Calculated properties

At the PBEsol level, a (010)-oriented film of InNb2Ti2 (roughly 11 angstroms thick, using the ordered phase's crystallographic axes, outermost indium atoms replaced by gallium) shows an avg. NN distance rNN of 2.676 Å, a height difference Δz between the highest and lowest atoms of 8.738 Å and a nearest-neighbour separation between a substitutional atom and the host film of 2.691 Å.
According to PBEsol, the (10-10) surface of FeHf2Mn3 [P63/mmc] (film thickness 8.3 Å) has a total magnetic moment per atom of 0.78 μB per atom.
At the HSE12s level, the (11-20) surface of V2CGe [R3m] (8.8 Å film) (remark: doubtful: it includes the strain energy of another functional's geometry) shows a surface energy γ of 2.55 J/m2.
At the PBEsol level, a silicon atom occupying an aluminum lattice site (Si_{Al}) (next to 2 P and 2 Sb) in AlIn2PSb2 [Cm] (1 out of 6) shows a computed electronic gap between occupied and empty levels of 0.000 eV.
At the MS-B86bl level, the neutral aluminum vacancy (Vac_{Al}) (12-fold site) in Al3V2 [C2/m] (30 atoms per supercell) shows a DOS near EF (about ±0.4 eV) of 0.590 states/eV per atom.
According to r2SCAN, Pd substituting for Al in τ-MnAl [P4/mmm] (1 in 16) has a DOS near EF (about ±0.4 eV) of 0.550 states/eV per atom, a spin polarization ratio near the Fermi energy of -38.97 %, a net spin magnetisation per cell of 44.96 μB and a maximum atom-resolved spin moment of 3.064 μB.
According to r2SCAN, Ba2Cu6P3 [P-62m] has a V/N of 20.0 A^3/atom.
At the r2SCAN level, Ti substituting for Hf (next to 4 C and 1 N) in Hf8C4N3 [C2/m] (1 in 16) shows a DOS near EF (about ±0.4 eV) of 0.237 states/eV per atom.
At the TM level, the neutral magnesium vacancy (V_{Mg}) in CsMgRbSn [Amm2] (32-atom supercell, elemental reference states) (remark: doubtful: it includes the strain energy of another functional's geometry) shows an E_f of 1.43 eV.
According to RS-DDH, ordered Cd0.25Zn0.75Te [Pmm2] has a computed Eg of 1.70 eV.
According to PET-OMAD-S (machine-learned potential), BaSrIrGa [R3m] has a V/N of 34.4 A^3/atom.
At the r2SCAN level, the neutral nitrogen vacancy (V_{N}) in ordered Hf0.5Ti0.5N [I41/amd] (32-atom supercell, elemental reference states) shows an E_f of 3.56 eV.
According to r2SCAN, Mg5LaAg4 [P4/mmm] has a heat of formation of -0.18 eV/atom.
Experiment gives Ga7Te10 (R32) a formation enthalpy of -958 kJ/mol (relying on a tabulated enthalpy of Ga₂Te₃, at 298 K, by the electromotive force method). According to LDA, Ga7Te10 [R32] (remark: doubtful: it includes the strain energy of another functional's geometry) has a heat of formation of -0.26 eV/atom.
According to PBEsol, C8CoRu3Sc4 [I-42m] has a DOS near EF (about ±0.4 eV) of 0.434 states/eV per atom, a maximum zone-centre vibrational frequency of the computational cell of 1216 1/cm and a formation energy referenced to the P4/nmm phases of ScRuC2 and ScCoC2 of 1.093 meV per atom.
At the BEEF-vdW level, the neutral palladium vacancy (V_{Pd}) in CuPdSn4 [Fmmm] (24-atom supercell, elemental reference states) (remark: doubtful: it includes the strain energy of another functional's geometry) shows an E_f of 0.94 eV.